Calculated properties

Compound & Symmetry & observed & Theory & Remark & Mean atomic volume [Å^3/atom] \\
\hline
AsSeI & P2$_{1}$/c & volume = 30.09 Å³/atom (diffraction) & revPBE & it relaxed far from the starting structure & 61.5 \\
orthorhombic dibarium silicate & Pnma & volume = 15.84 Å³/atom (diffraction) & r2SCAN & - & 16.0 \\
α-quartz germanium(IV) oxide & P3$_{1}$21 & volume = 13.54 Å³/atom (298 K, diffraction) & MACE-MPA-0 (a learned potential that was trained on PBE), at its own relaxed structure and not DFT's & - & 14.4 \\
hexagonal zinc monosulfide & - & volume = 19.81 Å³/atom (diffraction) & HSE06+D3 & - & 19.2 \\
tetragonal CsPb$_{2}$Br$_{5}$ & - & - & r2SCAN+D3 & - & 34.0 \\
Nd$_{3}$Ni$_{13}$B$_{2}$ & P6/mmm & volume = 13.14 Å³/atom (diffraction) & revPBE & - & 13.7 \\
rock-salt LaTe & Fm-3m & volume = 32.91 Å³/atom (diffraction) & SCAN & - & 34.0 \\
rock-salt BaS & Fm-3m & volume = 32.58 Å³/atom (diffraction) & HSE06 & - & 32.8 \\
antifluorite dilithium telluride & Fm$\bar{3}$m & volume = 22.93 Å³/atom (diffraction) & vdW-DF2 & - & 24.3 \\
Heusler Ru2MnGa & Fm-3m & - & MS2 & - & 12.9 \\
D03 Fe3Ga & Fm-3m & Fe3Ga (Pm-3m): volume = 12.45 Å³/atom (diffraction) & optB88-vdW & - & 11.8 \\
C15 GdPt$_{2}$ & - & volume = 18.54 Å³/atom (diffraction) & PBE & - & 19.2 \\